{"compound": "monoclinic C₆H₇N₃OS", "space_group": "#14", "system": "at 1 GPa", "method": "PET-OMAD-S+D3(BJ) (machine-learned potential)", "atomic volume [Å³ per atom]": 9, "experiment": "C6H7N3OS (P21/c) at ambient pressure: volume 10.95 Å³/atom (293 K, diffraction)"}
{"compound": "tetragonal Na₃GaI₄", "space_group": "#139", "system": "+1.5% uniaxial strain along [110]", "method": "DFT-PBEsol", "atomic volume [Å³ per atom]": 33}
{"compound": "tetragonal Cs₃SeO₄F", "space_group": "#140", "method": "DFT-HSE06", "atomic volume [Å³ per atom]": 23}
{"compound": "tetragonal Cu₈SnGe", "space_group": "#89", "system": "-0.5% uniaxial strain along [110]", "method": "DFT-r2SCAN", "atomic volume [Å³ per atom]": 14}